When monoclinic Cs2GeMgTe4 (001) (No. 15) is calculated with r²SCAN+rVV10, the specific surface energy is 0.21 J m-2.

When triclinic Be2BrCl2CsI3Li (No. 1) is calculated with r²SCAN+rVV10, the mean atomic volume is 30.7 Å³ per atom.

When monoclinic SbTe6Y3 (No. 12) is calculated with r²SCAN+rVV10, the D_calc is 5.51 g cm⁻³, the energy relative to competing phases is 72 meV atom⁻¹ and the cohesive energy (E_coh) is 4.29 eV/atom.

When rhombohedral C3Hf2NScZr (No. 160) is calculated with r²SCAN, the modulus of elasticity in shear is 174 GPa and the elastic modulus is 415 GPa.

We ran r²SCAN on ZnPbP8 (P4/nmm) and found that its net magnetic moment μ is 0.00 μB/atom.

In experiments on BaP2Zn2 (I4/mmm), the volume is 21.37 Å³/atom (diffraction). We ran HSE06 on tetragonal BaP2Zn2 (No. 139) and found that its mean atomic volume is 21.5 Å³ per atom.

We ran r²SCAN on orthorhombic NbO5Pa (No. 62) and found that its mean atomic volume is 14.2 Å³ per atom.

We ran r²SCAN+rVV10 on orthorhombic HfIn2N4Zn (No. 31) and found that its mean atomic volume is 14.4 Å³ per atom.

When TlBi3Te2I6 (C2) is calculated with optB86b-vdW, the D_calc is 6.16 g cm⁻³ and the energy relative to competing phases is 36 meV atom⁻¹.

When rhombohedral Ba3Ir2O9 (11-20) (No. 160) is calculated with r²SCAN, the specific surface energy is 0.66 J m-2.

When tetragonal Al8Si (No. 139) is calculated with r²SCAN, the modulus of elasticity in shear is 37 GPa and the elastic modulus is 99 GPa.

We ran r²SCAN on trigonal InLiSSe (No. 156) and found that its compression modulus is 46 GPa.

We ran r²SCAN+rVV10 on orthorhombic CuHfInSe3 (No. 63) and found that its modulus of elasticity in shear is 26 GPa and its elastic modulus is 65 GPa.

When cubic Cu3Mn (No. 221) is calculated with r²SCAN, the net magnetic moment μ is 0.00 μB/atom.

We ran HSE06 on tetragonal CaTe3Tl4 (No. 140) and found that its theoretical Eg (direct) is 0.97 eV.

When rhombohedral LiO6TiWZn (No. 146) is calculated with r²SCAN+rVV10, the energy relative to competing phases is 73 meV atom⁻¹ and the N(EF) is 0.29 per eV per atom.

We ran a learned potential, harmonic, on a structure that the potential relaxed and DFT didn't on hexagonal Al3C3Y (No. 194) and found that its frequency of the softest zone-centre optic mode with a machine-learning interatomic potential (negative when imaginary) is 68 1/cm, its highest zone-centre mode wavenumber from an ML force field neglecting LO/TO splitting is 842 1/cm, its lowest phonon frequency at cell-doubling wavevectors from a machine-learning potential (negative if imaginary) is -86 1/cm, its most negative phonon frequency (MLIP, 0 if no imaginary modes) is -86 1/cm and its highest phonon wavenumber calculated with a machine-learning force field is 842 1/cm.

When orthorhombic AgGa2S2Sb (No. 36) is calculated with r²SCAN, the ΔHf is -0.43 eV/atom.

We ran r²SCAN on tetragonal Hf4NbOScTc2 (001) (No. 123) and found that its specific surface energy is 1.37 J m-2.

When tetragonal CuHg2InTe4 (No. 121) is calculated with HSE06, the theoretical Eg (direct) is 0.48 eV, the D_calc is 6.89 g cm⁻³ and the energy relative to competing phases is 3 meV atom⁻¹.

We ran r²SCAN on Li4MgGa2 (R-3m) and found that its theoretical energy band gap is 0.00 eV.

When tetragonal AlGaRu (No. 107) is calculated with r²SCAN, the modulus of elasticity in shear is 126 GPa and the elastic modulus is 309 GPa.

We ran r²SCAN+rVV10 on orthorhombic Cs2STe2 (011) (No. 62) and found that its ionisation energy is 3.49 eV.

When cubic RhSbTe (No. 198) is calculated with r²SCAN, the modulus of elasticity in shear is 73 GPa and the elastic modulus is 180 GPa.

When Sr2RhVO6 (I4/m) is calculated with r²SCAN+U, the D_calc is 6.08 g cm⁻³ and the energy relative to competing phases is 84 meV atom⁻¹.

When monoclinic OsPtRe8 (No. 11) is calculated with r²SCAN, the modulus of elasticity in shear is 207 GPa and the elastic modulus is 527 GPa.

When monoclinic B2Be2O5 (No. 4) (temperature: 300) is calculated with Boltzmann equation in the hybrid HSE06, the average lattice thermal conductivity at 300 K (HSE06) is 77.9 W/mK, the HSE06-BTE phonon thermal conductivity at 300 K, minimised over all directions is 63.04 W/mK, the HSE06 Boltzmann-transport lattice thermal conductivity anisotropy (highest/lowest direction) at 300 K is 1.65, the mean ratio of phonon linewidth to phonon frequency at 300 K from the Boltzmann equation with HSE06 force constants is 0.30 % and the proportion of lattice thermal conductivity due to interband phonon tunnelling at 300 K (Boltzmann transport, HSE06) is 0.36 %.

We ran r²SCAN, from the optical spectrum on tetragonal HN4Sc5 (No. 87) and found that its intraband plasma frequency is 3.24 eV.

We ran r²SCAN+rVV10 on trigonal NaNb2RbSe4 (No. 164) and found that its ΔHf is -1.18 eV/atom.

When rhombohedral Rh2Se3Si3 (No. 148) is calculated with r²SCAN+rVV10, the D_calc is 5.91 g cm⁻³, the energy relative to competing phases is 57 meV atom⁻¹ and the cohesive energy (E_coh) is 4.88 eV/atom.

When orthorhombic AlB4Tb (No. 55) is calculated with r²SCAN, the electrical resistivity due to phonon scattering at 300 K in the direction of highest conductivity, calculated with r²SCAN is 7.25 μΩ cm.

We ran strained cells' levels (r²SCAN, without spin-orbit coupling) on pyrite platinum pernitride (temperature: 600, bands: hse06, carriers: electrons, doping: 21) and found that its conduction-band deformation potential is 8.1 eV.